First-principles data

compound & symmetry & system & measured & functional & remark & result \\
\hline
matlockite-type BaFCl & - & at 1.5 GPa & BaFCl (P4/nmm) at ambient pressure: volume = 23.56 Å³/atom (diffraction) & PBEsol & - & cell volume per atom 22.1 Å³/atom \\
L12 ScGa$_{3}$ & - & -1.5% biaxial strain parallel to (111) & - & r2SCAN & without LO-TO splitting & highest Γ-point phonon frequency 271 cm⁻¹ \\
GaAs & - & at 4 GPa & GaAs (F-43m) at ambient pressure: shear modulus = 46.6 GPa, Young's modulus = 119 GPa (single crystal), C11 = 117.6 GPa (single crystal), Poisson's ratio = 0.244 (isotropic average of measured elastic constants); GaAs (cubic, F-43m) at ambient pressure: C12 = 53.7 GPa (single crystal), C44 = 59.5 GPa & PET-OMAD-S (machine-learned potential) & - & shear modulus (VRH average) 38.60 GPa; E$_{VRH}$ 100.3 GPa; elastic stiffness constant C$_{11}$ 115.9 GPa; elastic stiffness constant C$_{12}$ 66.65 GPa; elastic stiffness constant C$_{44}$ 52.16 GPa; polycrystalline Poisson's ratio ν (Hill average) 0.299 \\
Al$_{2}$NP & Pmc2$_{1}$ & - & - & PBE & - & CBM effective mass 0.24 mₑ \\
D022 TaAl$_{3}$ & - & - & volume = 15.75 Å³/atom (293 K, diffraction) & r2SCAN & - & cell volume per atom 15.6 Å³/atom \\
Ba & Im$\bar{3}$m & - & volume = 63.44 Å³/atom (300 K, diffraction) & PET-MAD-S 1.6 (machine-learned potential) & - & cell volume per atom 63.0 Å³/atom \\
Zn$_{2}$HgSSe$_{2}$ & I$\bar{4}$m2 & - & - & PW91 & doubtful: it includes the strain energy of another functional's geometry & formation energy -0.56 eV/atom \\
ordered LiBr$_{0.75}$Cl$_{0.25}$ & Pm$\bar{3}$m & - & - & PBEsol & - & polycrystalline transverse sound velocity 2.452 km s⁻¹; Debye temperature from elastic wave velocities 303.2 K \\
antifluorite Na$_{2}$Se & - & at 0.5 GPa & - & LDA & - & CBM effective mass 0.22 mₑ \\
AlN & - & +4.5% biaxial strain parallel to (0001) & - & r2SCAN & - & CBM effective mass 0.29 mₑ \\
ZrTi$_{2}$TaN$_{4}$ & P4mm & - & - & PBEsol & - & elastic stiffness constant C$_{33}$ 601.0 GPa; elastic stiffness constant C$_{44}$ 126.1 GPa; polycrystalline Poisson's ratio ν (Hill average) 0.261; polycrystalline longitudinal sound velocity 7.801 km s⁻¹; polycrystalline transverse sound velocity 4.435 km s⁻¹; Debye temperature from elastic wave velocities 674.8 K \\
ZrTaCu$_{2}$ & P$\bar{6}$m2 & - & - & PBEsol & - & bulk modulus B$_{0}$ 138 GPa \\